First-principles data

formula, symmetry, system, functional, remark, volume per atom [A^3/atom], expt.
orthorhombic Sc4YN5, "Immm, No. 71", -, LDA, -, 11.5, -
trigonal Sn3SSe3Te2, "P3m1, No. 156", -, rev-vdW-DF2, -, 28.2, -
tetragonal BaSrCa2P2O, "I4mm, No. 107", -, MACE-MPA-0 (machine-learned potential), -, 24.9, -
MgIn2S4, P-42m, -, BLYP, -, 27.5, MgIn2S4 (Fd-3m): volume = 21.80 Å³/atom (diffraction)
tetragonal Mg2LaAg2, "I4/mmm, No. 139", -, PET-OMat-S (machine-learned potential), -, 24.3, -
LaAuSO2, P21, -2.4% biaxial strain in the (001) plane, HSE, -, 19.8, -
monoclinic RuAl7, "P2/m, No. 10", -, HSEsol+SOC, -, 15.1, -
InGa2Al3As6, P3m1, -, r²SCAN+SOC, -, 23.7, -
rhombohedral MgHgZn3Se5, "R3m, No. 160", -, MACE-MPA-0 (machine-learned potential), -, 25.8, -
spinel MgV2O4, -, [001] axis strained uniaxially by -0.8%, SevenNet-0 (machine-learned potential), not the ground state, 11.2, unstrained MgV2O4 (Fd-3m): volume = 10.66 Å³/atom (diffraction)
monoclinic PbZn4Te3Se2, "C2/m, No. 12", -, GGA-PBEsol, -, 22.7, -
Si7C, Pmm2, -0.8% uniaxial strain along [100], HSE03, -, 17.1, -
Ta8CuRuRh2, I4/mmm, -, r²SCAN, -, 16.5, -
tetragonal MnAu2, "I4/mmm, No. 139", -, r²SCAN, -, 16.7, -
tetragonal Sc2Au2CdCu, "I4/mmm, No. 139", -, r²SCAN+SOC, -, 18.0, -
tetragonal TlInTe2, -, external pressure of 6 GPa, PET-OMAD-S (machine-learned potential), -, 26.8, TlInTe2 (I4/mcm) at ambient pressure: volume = 32.28 Å³/atom (diffraction)
tetragonal LaAuO, "P4/nmm, No. 129", -, r²SCAN, -, 20.6, -
Y2AuO2, I4/mmm, -, MACE-MPA-0 (machine-learned potential), -, 18.6, -
monoclinic Ce3Tl3Se2STe3, "Cm, No. 8", -, r²SCAN, doubtful: the cell isn't fully relaxed, 33.8, -
tetragonal ordered W0.5Mo0.5Pt2, "P4/mmm, No. 123", [001] axis strained uniaxially by +0.8%, r²SCAN, -, 15.3, -
trigonal BaRhAsO6, "P312, No. 149", -, GGA-PBEsol, -, 14.1, -
orthorhombic CdHg3Se2Te2, "Cmm2, No. 35", -, r²SCAN, -, 32.3, -
monoclinic Zr6AlGa2N3, "C2/m, No. 12", -, r²SCAN+rVV10, -, 16.1, -
trigonal LiSrZnF6, "P312, No. 149", (0001) in-plane biaxial strain of +0.75%, MACE-MPA-0 (machine-learned potential), -, 14.3, -
rocksaline MgMoN2, -, (10-10) in-plane biaxial strain of +4.5%, rev-vdW-DF2, -, 10.4, "unstrained MgMoN2 (P63/mmc): volume = 9.68 Å³/atom (298 K, diffraction)"
tetragonal TiIrRhPb, "I-4m2, No. 119", -, HSE12, -, 15.9, -
rhombohedral Mn, "R-3m, No. 166", external pressure of 5 GPa, HSE, -, 10.0, Mn (I-43m) at ambient pressure: volume = 12.20 Å³/atom (diffraction)
Pb2CdI6, P-31m, at 3 GPa, HSE06+D3, -, 36.0, -
Ba2Rh2Zn, R-3m, -1.6% biaxial strain in the (0001) plane, PET-OMat-S (machine-learned potential), -, 33.4, -
tetragonal Ti2NiPtGe2, "P-4m2, No. 115", -, r²SCAN, -, 16.2, -
MgSnSeO6, P312, -, LDA, -, 10.7, -
L12 NbRu3, "Pm-3m, No. 221", (111) in-plane biaxial strain of -2.4%, r²SCAN+rVV10, -, 14.1, -